Simulation summary

[r2SCAN + SOC] Co₈Ga [I4/mmm]: anisotropy constant K = 0.0078 MJ/m³, magnetocrystalline anisotropy (MCA) = 0.0006 meV per magnetic atom
[r2SCAN + SOC] K₂TcCl₆ [Fm3̄m]: anisotropy constant K = 0.015 MJ/m³
[r²SCAN] Hf₂ZrPt₂ [P4/mbm]: principal EFG component V_zz at the Pt site = 38.2 ×10²¹ V/m², asymmetry parameter of the electric field gradient at Pt = 0.12
[r²SCAN] a-CaO/Ge₇Sn gate stack (remark: a learned potential made the glass; this method failed its lab check): gate dielectric density = 2.974 g/cm^3, optical permittivity of the dielectric = 3.377
[r²SCAN] ordered LaGe₀.₂₅Si₀.₇₅ [Cm]: plasma frequency = 2.41 eV, Fermi velocity v_F (rms) = 3.03 ×10⁵ m/s, electrical resistivity times electron MFP = 27.3 ×10⁻¹⁶ Ω m², smallest intraband plasma frequency = 2.23 eV, ω_p,max = 2.69 eV, resistivity scaling figure of merit ρλ for the best axis = 23.3 ×10⁻¹⁶ Ω m²
[r²SCAN] Pd5HgP [P4/mmm]: principal EFG component V_zz at the Hg site = 0.72 ×10²¹ V/m², asymmetry parameter of the electric field gradient at Hg = 0.00, magnitude of e²qQ/h at the Hg site = 6.77 MHz, position of the highest-frequency peak in the mercury NQR spectrum = 3.38 MHz
[r²SCAN] Rb₃BiF₇ [Cm]: m_e* at 6° from a = 8.2 m₀, electron mass 6° off the ab-plane normal = 24 m₀
[r²SCAN] RhSi₂O(PO₄)₃ [P321], T/K = 600: κ_L = 1.9 W m⁻¹ K⁻¹, polycrystalline lattice thermal conductivity (100 nm grain size) = 1.8 W m⁻¹ K⁻¹, C_v-weighted anharmonic phonon linewidth as % of frequency = 3.9
[r2SCAN + SOC] SrCaYBiO₆ [P1̄], p-type carriers: maximum power factor per unit relaxation time (PF/τ) at 300 K = 15 ×10¹⁰ W/(m K² s), maximum power factor per unit relaxation time (PF/τ) at 600 K = 22 ×10¹⁰ W/(m K² s), maximum power factor per unit relaxation time (PF/τ) at 900 K = 24 ×10¹⁰ W/(m K² s)
[r²SCAN] IrZn2 [Cmcm]: principal EFG component V_zz at the Ir site = -16.1 ×10²¹ V/m², asymmetry parameter of the electric field gradient at Ir = 0.14, magnitude of e²qQ/h at the Ir site = 317 MHz, position of the highest-frequency peak in the iridium NQR spectrum = 159 MHz
[r²SCAN] TiIrZn₂ [P2₁/m]: magnitude of e²qQ/h at the Ir site = 198 MHz, position of the highest-frequency peak in the iridium NQR spectrum = 100 MHz
[r²SCAN] Mo₁₅Se₁₉ [R3̄c]: universal anisotropic index = 3.2
[r²SCAN] NiRh₃Ir₃ [P6₃/m], 193Ir Mössbauer spectroscopy: quadrupolar splitting for Ir = -0.12 mm/s, principal EFG component V_zz at the Ir site = -0.75 ×10²¹ V/m², asymmetry parameter of the electric field gradient at Ir = 0.47
[r²SCAN] Ni2Pt2Zn3 [C2/m]: principal EFG component V_zz at the Pt site = 12.1 ×10²¹ V/m², asymmetry parameter of the electric field gradient at Pt = 0.23
[r2SCAN + SOC] Bi₂Ge₃S₆ [C2/m], p-type carriers (remark: The undoped crystal's own electrons and holes change the coefficient by 10 μV/K or more up to 10¹⁸ per cm³ at 300 K, up to 10¹⁹ at 600 K and up to 10²⁰ at 900 K, and the second set's often at heavier doping and lower temperature too. Those values, of which some even have their sign reversed, hang on the gap, and on giving electrons and holes the same relaxation time. r2SCAN usually makes a gap too narrow. HSE06 gives these bands a gap of 0.38 eV): Seebeck coefficient α for a doping density of 1e+18/cm³ at 600 K = -35 μV/K
[r²SCAN] Ta₄CN₃ [Pm3̄m]: first (lowest) plasmon energy = 18.69 eV
[r²SCAN] RbLiOs2O8 [C2/m]: principal EFG component V_zz at the Os site = -9.83 ×10²¹ V/m², asymmetry parameter of the electric field gradient at Os = 0.38, magnitude of e²qQ/h at the Os site = 204 MHz, position of the highest-frequency peak in the osmium NQR spectrum = 105 MHz
[r2SCAN with HSE06 band edges] ZnInGaO4 [R3m], Re on Zn's site, in the growth that favours it most: defect formation energy at the valence band maximum (q = +4) = -6.79 eV, defect formation energy at the valence band maximum (q = +3) = -5.54 eV, defect formation energy at the valence band maximum (q = +2) = -2.79 eV
[r²SCAN] Hf₂Ni₂Pt [P4/mbm]: asymmetry parameter of the electric field gradient at Hf = 0.70
[r2SCAN + SOC] RbVF₄ [Cmmm]: μ_orb of V (spins ∥ c) = -0.045 μ_B, m_orb(V) for M ∥ a = -0.033 μ_B
[r²SCAN] SrYMnS4 [P-1]: electron effective mass for density of states calculations = 8.4 m₀, effective DOS N_c (T = 300 K) = 6.1e+20 per cm³, energy separation to the next conduction band of the same spin = 0.01 eV, valence-band hole effective mass = 3.1 m₀, valence band DOS mass = 4.3 m₀, valence-band effective DOS at 300 K = 2.2e+20 per cm³
[r²SCAN] VCoSi [Pnma]: mean atomic volume = 12 Å³ per atom; vs lab value: volume = 12.23 Å³/atom (293 K, diffraction)
[r2SCAN + SOC] Pb₃VBr₈ [R3̄m]: orbital contribution to the V magnetic moment with spins oriented along [0.42 −0.42 1] = -0.018 μ_B, orbital magnetic moment of vanadium with spins along [4 4̄ 1̄] = -0.017 μ_B
[r2SCAN+rVV10] KNaAuP [P2₁/m]: principal EFG component V_zz at the Au site = -54.8 ×10²¹ V/m², asymmetry parameter of the electric field gradient at Au = 0.39, magnitude of e²qQ/h at the Au site = 724 MHz, position of the highest-frequency peak in the gold NQR spectrum = 371 MHz